Crystal & Space group & Case & Theory & Remark & Result & measured \\
\hline
rutile germanium dioxide & - & - & PET-OMat-S (machine-learned potential) & - & volume 10 Å³/atom & volume = 9.23 Å³/atom (diffraction) \\
fluorite-type Al2Cu & Fm-3m & at 10 GPa & EAM (force field) & without LO-TO splitting & highest zone-center phonon 273 cm-1 & - \\
Y3Sc2InN6 (yttrium scandium indium nitride) & Cm, No. 8 & - & DFT-PBEsol & - & formation energy -1.6 eV/atom & - \\
TaRhRu2 & P4/mmm & - & BLYP & doubtful: it includes the strain energy of another functional's geometry & formation energy -0.3 eV/atom & - \\
BaBiNaNbO6 & F-43m, No. 216 & at a pressure of 4 GPa & rSCAN & - & density of states within about 0.2 eV of the Fermi level 0.163 states/eV per atom & - \\
columbite titanium dioxide & - & ε_[001] = +0.8%, uniaxial & LAK & - & hole mass (harmonic mean over directions) 1.096 m_e; energy relative to the unstrained cell 0.399 meV/atom; uniaxial stress, positive in tension 2.312 GPa & unstrained TiO2 (anatase, I41/amd): hole mass = 0.8 m_e \\
LaBiSc2O6 & P3m1 & - & DFT-PBEsol & - & hole mass (harmonic mean over directions) 1.584 m_e & - \\
Pb2HfSnO6 & Pmm2 & +3.6% biaxial strain in the (001) plane, other dimensions held & DFT-PBEsol & - & mean distance to the nearest neighbour 2.165 Å; shortest distance from O to its first shell of neighbours 1.997 Å; longest distance from O to its first shell of neighbours 2.158 Å & - \\
barium hexafluorogermanate (BaGeF6) & R-3m, No. 166 & - & WC & without LO-TO splitting & highest zone-center phonon 582 cm-1 & - \\
Sr2ScTaO6 (strontium scandium tantalum oxide) & Pmm2, No. 25 & - & DFT-PBE & - & lowest optical phonon at the zone centre (negative if imaginary) -48.00 cm⁻¹; mean electronic relative permittivity 4.736; long-wavelength refractive index (mean over directions) 2.176 & - \\
Cr2SbTe & P-6m2, No. 187 & - & AM05 & - & magnetic moment 1.5 μB/atom & - \\
Y2ScGaN4 & R-3m & - & PET-OMat-S (machine-learned potential) & - & formation energy -1.3 eV/atom & - \\
BrCl4Li5 & Immm, No. 71 & biaxially strained by +2.4% in the (010) plane & CHGNet 0.3.0+D3(BJ) (machine-learned potential) & - & energy relative to the unstrained cell 3.361 meV/atom; mean in-plane stress, positive in tension 1.338 GPa & - \\
Al3As2Sb & Imm2, No. 44 & ε_[010] = +2%, uniaxial & MACE-MPA-0 (machine-learned potential) & - & volume 25 Å³/atom & - \\
Sc4InAlN6 (scandium indium aluminum nitride) & Cm, No. 8 & +5.4% [100]/[010] shear strain & DFT-PBEsol & - & hole mass (harmonic mean over directions) 0.632 m_e; energy relative to the unstrained cell 11.25 meV/atom; shear stress 6.081 GPa & - \\
LiFe6Ge4 (lithium iron germanide) & R-3m, No. 166 & biaxially strained by -0.75% in the (0001) plane & PET-OMat-S (machine-learned potential) & - & volume 13 Å³/atom & unstrained LiFe6Ge4 (R-3m): volume = 13.13 Å³/atom (diffraction) \\
BaGa2B2 & I4/mmm & - & PET-OMat-S (machine-learned potential) & without LO-TO splitting & highest zone-center phonon 401 cm-1 & - \\
GaAlP2 (gallium aluminum phosphide) & R3m, No. 160 & biaxially strained by -2.4% in the (0001) plane & CHGNet 0.3.0 (machine-learned potential) & - & volume 20 Å³/atom & - \\
VCuO4 (vanadium copper oxide) & Imma, No. 74 & ε_[001] = +3%, uniaxial & DFT-r2SCAN & - & volume 11 Å³/atom & - \\
cesium hexafluorosilicate (Cs2SiF6) & Fm-3m, No. 225 & - & r²SCAN+D3(BJ)-ATM & - & formation energy -3.5 eV/atom & formation enthalpy = -2801 kJ/mol (298 K) \\
lithium gallate (LiGaO2) & Pna21, No. 33 & - & PET-OMat-S (machine-learned potential) & - & volume 11 Å³/atom & volume = 10.75 Å³/atom (diffraction) \\
ilmenite-type MnSnO3 & R-3 & +3% biaxial strain in the (0001) plane, other dimensions held & DFT-PBEsol & - & magnetic moment 0.0 μB/atom & - \\
WTiMo2Te8 (tungsten titanium molybdenum telluride) & Pmm2, No. 25 & - & r²SCAN+rVV10 & - & density of states within about 0.4 eV of the Fermi level 0.386 states/eV per atom & - \\
GeN8Si5 & Pm, No. 6 & ε_[100] = -3%, uniaxial & DFT-PBEsol & - & lattice constant a 7.465 Å; lattice constant b 2.960 Å; lattice constant c 7.750 Å; density 3.594 g/cm³; mean distance to the nearest neighbour 1.740 Å; shortest distance from N to its first shell of neighbours 1.722 Å & - \\
MoS2Se2W & P3m1, No. 156 & biaxially strained by -2.4% in the (0001) plane & PBE+D3(BJ) & - & strain normal to the (0001) plane 0.870 % & - \\
Heusler GeLiPd2 & - & - & SevenNet-l3i5 (machine-learned potential) & - & shear modulus (Hill average) 20.25 GPa; Young's modulus (Hill average) 57.60 GPa; elastic constant C11 130.1 GPa; elastic constant C12 120.4 GPa; elastic constant C44 46.88 GPa; Poisson's ratio (Hill average) 0.422 & - \\
intermetallic Ta3Ag3Sn2 & P4mm, No. 99 & - & PET-OMat-S (machine-learned potential) & - & lowest optical phonon at the zone centre (negative if imaginary) 59.23 cm⁻¹ & - \\
ZrTi3Si4 & Pm & -1% biaxial strain in the (001) plane & PET-MAD-S 1.6 (machine-learned potential) & - & volume 15 Å³/atom & - \\
In2Al2GaSb5 (indium aluminum gallium antimonide) & C2, No. 5 & - & DFT-PBEsol & - & hole mass (harmonic mean over directions) 0.073 m_e & - \\
corundum V2O3 & R-3c & - & DFT-PBEsol & - & largest spin moment on one atom 0.797 μB & ordered moment = 1.2 μB (for V) \\
O9ReTeW & P3m1, No. 156 & - & PET-OMAD-S (machine-learned potential) & - & volume 14 Å³/atom & - \\
GeSi3 & Imm2, No. 44 & - & PET-OMat-S (machine-learned potential) & - & volume 21 Å³/atom & - \\